crystal & symmetry & case & observed & method & remark & result \\
\hline
Cu$_5$Ni & #123 & - & - & MACE-MPA-0 (machine-learned potential) & - & enthalpy of formation 0.00 eV/atom \\
SnZnNa$_2$O$_4$ & #20 & - & - & HSE06@PBE & - & computed band-gap energy 3.41 eV \\
SnSi$_2$CGe$_2$ & #156 & under biaxial strain of -2% in the (0001) plane & - & PET-MAD-S 1.6+D3(BJ) (machine-learned potential) & - & average volume per atom 18.6 Å³/atom \\
VNbTi$_2$N$_4$ & #47 & - & - & GFN1-xTB (tight binding) & - & average volume per atom 8.2 Å³/atom \\
AlIn$_5$P$_6$ & #115 & under 1.5 GPa pressure & - & vdW-DF & doubtful: the result may owe much to the strain of another method's geometry & hole conductivity effective mass (directional harmonic mean) 0.212 m₀ \\
Be5Pd & F-43m & +1% biaxial strain in the (110) plane, other dimensions held & - & PET-OMat-S (machine-learned potential) & - & strain energy E$_s$ 2.035 meV atom⁻¹; average of the two in-plane principal stresses (tension taken as positive) 3.573 GPa \\
Al$_4$NiPt$_3$ & #146 & - & - & r2SCAN & without LO-TO splitting & top zone-centre optical mode 371 cm-1 \\
WS$_3$ & #129 & - & - & PBE & doubtful & lattice constant c 6.518 Å \\
Pt3CdSe4 & - & sheet, on the lattice of Pt3GeSe4 & - & PBE & - & ⟨d$_{NN}$⟩ 2.458 Å; thickness d from the bottommost to the topmost atom 1.959 Å; average nearest-neighbor distance at the 4-coordinate Cd site 2.715 Å \\
In$_{2}$GaAlO$_{6}$ & Cm & - & - & PBEsol & - & computed minimum direct band gap 1.508 eV \\
B$_3$PAsSb & #156 & - & - & MACE-MPA-0 (machine-learned potential) & - & enthalpy of formation 0.11 eV/atom \\
SnF$_2$ & #92 & uniaxially strained by +1.6% along [100] & - & HSE06 & doubtful: it includes the strain energy of another functional's geometry & strain energy E$_s$ 0.515 meV atom⁻¹ \\
V$_3$C$_2$F & #115 & under biaxial strain of -2.4% in the (001) plane & - & PBE & - & DOS near E$_F$ (about ±0.2 eV) 0.830 states/eV per atom; spin polarisation near the Fermi level 16.87 %; largest local spin magnetic moment μ$_{spin}$ 0.525 μ_B; average of the two in-plane principal stresses (tension taken as positive) -7.526 GPa \\
HfZrPb$_2$O$_6$ & #99 & - & - & SevenNet-0 (machine-learned potential) & without LO-TO splitting & top zone-centre optical mode 751 cm-1 \\
Zr$_2$SrBaO$_6$ & #38 & uniaxially strained by +1.2% along [001] & - & AM05 & - & hole conductivity effective mass (directional harmonic mean) 1.338 m₀ \\
NbAs & #187 & - & NbAs (I41md): volume = 17.39 Å³/atom (diffraction) & PBEsol & - & average volume per atom 17.3 Å³/atom \\
VTaO$_4$ & #14 & at the lattice parameters of TaNbO$_4$ & - & PBEsol & - & total magnetic moment per atom 0.33 μB/atom \\
Zn$_5$MgO$_6$ & #8 & under biaxial strain of +1.6% in the (001) plane & - & vdW-DF-cx & - & average volume per atom 12.1 Å³/atom \\
VZr$_3$O$_8$ & #221 & under 4 GPa pressure & - & HSE06 & - & largest local spin magnetic moment μ$_{spin}$ 1.001 μ_B \\
ZrSi & F-43m & - & ZrSi (orthorhombic): formation enthalpy = -35.4 kcal/mol & PET-MAD-S 1.6 (machine-learned potential) & - & enthalpy of formation 0.43 eV/atom \\
TaTi2S4Se2 & P-3m1 & - & - & PBE+D3(BJ) & - & average volume per atom 19.1 Å³/atom \\
zinc-blende GeC & #216 & - & - & GFN1-xTB (tight binding) & - & average volume per atom 12.4 Å³/atom \\
T′-Pr2CuO4 & I4/mmm & +0.5% biaxial strain in the (001) plane & - & PBE & - & total magnetic moment per atom 0.50 μB/atom \\
WSSe & #187 & - & - & PBE+D3(BJ) & - & mass per unit volume 8.782 g cm⁻³; ⟨d$_{NN}$⟩ 2.472 Å; unit-cell parameter a 3.214 Å; lattice constant c 12.47 Å; average nearest-neighbor distance at the 6-coordinate W site 2.472 Å \\
Ga$_2$In$_2$SSe$_3$ & - & free-standing 2D crystal & - & HSE06 & doubtful & electron affinity 4.24 eV \\
MoNi$_6$Si$_6$ & #191 & under biaxial strain of +2.4% in the (0001) plane & - & optB86b-vdW & - & strain energy E$_s$ 14.76 meV atom⁻¹; average of the two in-plane principal stresses (tension taken as positive) 8.065 GPa \\
Sc$_2$Se$_3$ & #62 & under biaxial strain of +2% in the (100) plane, other dimensions fixed & - & revTPSS & - & m$_e$* 0.76 m₀ \\
CsRbCl2 & P4/mmm & - & - & PBE+D3(BJ) & - & lowest q = 0 optical phonon frequency ν$_{opt}$ (minus sign if imaginary) 33.44 cm-1 \\
PbCdSeTe & #156 & - & - & PBE & - & hole conductivity effective mass (directional harmonic mean) 0.550 m₀ \\
Ge$_2$SbGaS$_5$ & #156 & - & - & HSEsol & - & computed band-gap energy 0.56 eV \\
AlBN$_2$ & #160 & uniaxially strained by -0.5% along [0001] & - & LDA & doubtful & hole conductivity effective mass (directional harmonic mean) 0.723 m₀ \\
TiSi$_3$O$_8$ & #25 & - & - & PBE & - & computed band-gap energy 1.69 eV \\